Crystal, Space group, System, measured, Functional, Remark, Result
Nb2RuFe, "P4/mmm, tetragonal", -, -, PBE, -, net magnetization 0.37 Bohr magnetons per atom
Cs2NaYCl6, Fm-3m, -, a = 10.74 Å (diffraction), r²SCAN, -, a 10.72 angstrom; crystal density 3.179 g cm⁻³; avg. NN distance rNN 2.871 angstrom; shortest Y–neighbor distance in the first coordination shell 2.626 angstrom; longest center-to-vertex distance in the Y coordination polyhedron 2.626 angstrom
InAl2PAs2, Imm2, +2.4% biaxial strain in the (010) plane, -, HSE06@PBE, -, calculated Eg (direct) 1.626 eV
ZrTaCN, "P4/mmm, tetragonal", -, -, PET-MAD-S 1.6 (machine-learned potential), -, C44 117.2 GPa; ν (Hill average) 0.235; polycrystalline longitudinal sound velocity 6.356 km/s; isotropic aggregate VS 3.740 km/s; ΘD (elastic) 543.0 K
AgAlSSe, Cc, "+1.5% biaxial strain in the (010) plane, other dimensions held", -, PBEsol+D3(BJ), -, me* 0.17 m_e
MgZn5Se3Te3, "P3m1, trigonal", shear strain of +3.38% between the [11-20] and [0001] directions, -, PBEsol, -, calculated bandgap 0.65 eV
TiTaSi4, "P2_1/m, monoclinic", (001) in-plane biaxial strain of -1%, -, LDA, -, DOS near EF (about ±0.4 eV) 0.399 states/eV per atom; strain energy per atom 2.720 meV atom⁻¹; mean biaxial stress (tension positive) -2.955 GPa
half-Heusler HfNiSi, -, at 16 gigapascals, -, PBE, -, volume 14.8 Å3/atom
Te2Ta2S9, "Fdd2, orthorhombic", -, -, PBE, doubtful: it includes the strain energy of another functional's geometry, E_f -0.33 eV atom⁻¹
HfSnTi2O8, "P2, monoclinic", -, -, PBEsol, -, polycrystalline shear modulus in the Voigt-Reuss-Hill approximation 49.00 GPa; Hill-averaged Young's modulus 135.1 GPa; ν (Hill average) 0.378; polycrystalline longitudinal sound velocity 6.614 km/s; isotropic aggregate VS 2.929 km/s
ordered Ge1.5Si1.5N4, "C2, monoclinic", [100] axis strained uniaxially by -1%, -, HSE06@PBE, -, calculated bandgap 4.24 eV
FeNbAs2Cl2, "P-6m2, hexagonal", (0001) in-plane biaxial strain of +2%, -, vdW-DF-cx, -, volume 18.5 Å3/atom
Pt3Pd2Ni3Si4, "Pm, monoclinic", [001] axis strained uniaxially by +1.5%, -, PBE, -, DOS near EF (about ±0.4 eV) 0.215 states/eV per atom; strain energy per atom 1.469 meV atom⁻¹; tension-positive uniaxial stress 2.297 GPa
Ag3Co3Sn2, "P4mm, tetragonal", -, -, PBEsol, -, calculated bandgap 0.00 eV
Sn3Se2Te, "P-3m1, trigonal", "under biaxial strain of +1.5% in the (0001) plane, other dimensions fixed", -, PBEsol, -, avg. NN distance rNN 3.033 angstrom; shortest Sn–neighbor distance in the first coordination shell 3.009 angstrom; longest center-to-vertex distance in the Sn coordination polyhedron 3.146 angstrom
Pb2P2O7, "P2_1/c, monoclinic", "under biaxial strain of +4.5% in the (001) plane, other dimensions fixed", -, PBEsol, -, calculated bandgap 3.85 eV